Calculated properties

TiNbC2 (R-3m) was studied in PBE, where its mean atomic volume equals 10.7 Å3/atom.
FeSbS (P2₁/c) was studied in PBEsol, where its mean atomic volume equals 16.0 Å3/atom. Experiment gives it a volume of 16.59 Å³/atom (diffraction).
Within PBE+D3(BJ), NbBiC₂ (R3m) is found to have a mean atomic volume of 18.2 Å3/atom.
NiTiGe₂ (Pmn2₁) was studied in PBEsol, where its mean atomic volume equals 14.3 Å3/atom.
ZrSiN₂O (Cm) was studied in LDA, where its mean atomic volume equals 14.0 Å3/atom.
GaInSb₂ (P3m1) was studied in r2SCAN, where its mean atomic volume equals 32.0 Å3/atom.
Within PET-OMat-S (machine-learned potential), fcc Cd is found to have a mean atomic volume of 22.7 Å3/atom. Experiment gives Cd (P63/mmc) a volume of 21.59 Å³/atom (diffraction).
Within PET-MAD-S 1.6 (machine-learned potential), Sn₄Ag₆CdLi₅ (Fmm2) is found to have a mean atomic volume of 18.6 Å3/atom.
Within MACE-MPA-0 (machine-learned potential), BaSrTi2Te6 (P-6m2) is found to have a mean atomic volume of 31.2 Å3/atom.
Within PET-MAD-S 1.6 (machine-learned potential), tetragonal TiSrO₃ is found to have a mean atomic volume of 11.9 Å3/atom. In the lab, it shows a volume of 11.84 Å³/atom (diffraction).
Mo₃W₂Ta (Cmm2) was studied in EAM (force field), where its mean atomic volume equals 16.0 Å3/atom.
Within PBE+D3(BJ), 1T-HfSe₂ is found to have a mean atomic volume of 24.2 Å3/atom.
Within PBEsol, GaAlMg₃O₆ (Cm) is found to have a mean atomic volume of 10.9 Å3/atom.
Ba2CaTa3O9 (P-3m1) was studied in PBEsol, where its mean atomic volume equals 13.3 Å3/atom.
Within PBEsol, Pd3Pt3Si2Ge (Pm) is found to have a mean atomic volume of 14.4 Å3/atom.
Within PET-OMat-S (machine-learned potential), BeGeP2 (Cm) is found to have a mean atomic volume of 17.8 Å3/atom.
Within PBE, Ga3AlS6 (Cm) is found to have a mean atomic volume of 19.8 Å3/atom.
α-cristobalite GeO₂ (P4₁2₁2) was studied in PBEsol, where its mean atomic volume equals 14.9 Å3/atom. Experimentally, GeO2 (P42/mnm) has a volume of 9.26 Å³/atom (diffraction).
Within PET-MAD-S 1.6+D3(BJ) (machine-learned potential), In₄Te₂SeS (Cm) is found to have a mean atomic volume of 31.4 Å3/atom.
Within PBE, HgNi₂Si (P4/mmm) is found to have a mean atomic volume of 13.6 Å3/atom.
Within PBEsol, Cd₅ZnP₂BiAs (Amm2) is found to have a mean atomic volume of 24.6 Å3/atom.
Within r2SCAN, Zn₃SnO₄ (Cm) is found to have a mean atomic volume of 13.3 Å3/atom.
Al2Ga3BN6 (P3m1) was studied in PET-OMat-S (machine-learned potential), where its mean atomic volume equals 10.3 Å3/atom.
GeSb2Te4 (R3m) was studied in LDA, where its mean atomic volume equals 29.8 Å3/atom.
VHfO₄ (P2₁/c) was studied in PBEsol, where its mean atomic volume equals 11.0 Å3/atom.
GeSnO4 (Cmmm) was studied in CHGNet 0.3.0+D3(BJ) (machine-learned potential), where its mean atomic volume equals 11.0 Å3/atom.
Within PET-MAD-S 1.6 (machine-learned potential), TlCsF₃ (Fm-3m) is found to have a mean atomic volume of 21.9 Å3/atom.
epsilon-Ag3Sn (Pmmn) was studied in MACE-MPA-0 (machine-learned potential), where its mean atomic volume equals 19.5 Å3/atom. In the lab, it shows a volume of 18.49 Å³/atom (diffraction).
Au₃Cu₃Ni₂ (P2/m) was studied in LDA, where its mean atomic volume equals 12.9 Å3/atom.
Within PBEsol, CuSbS₂ (Pmn2₁) is found to have a mean atomic volume of 20.2 Å3/atom. In experiments on CuSbS2 (Pnma), the volume is 20.69 Å³/atom (diffraction).
SnZrSe₄ (P2/m) was studied in PBE+D3(BJ), where its mean atomic volume equals 25.2 Å3/atom.
Within MEAM (force field), NiCoFe (I4mm) is found to have a mean atomic volume of 11.3 Å3/atom.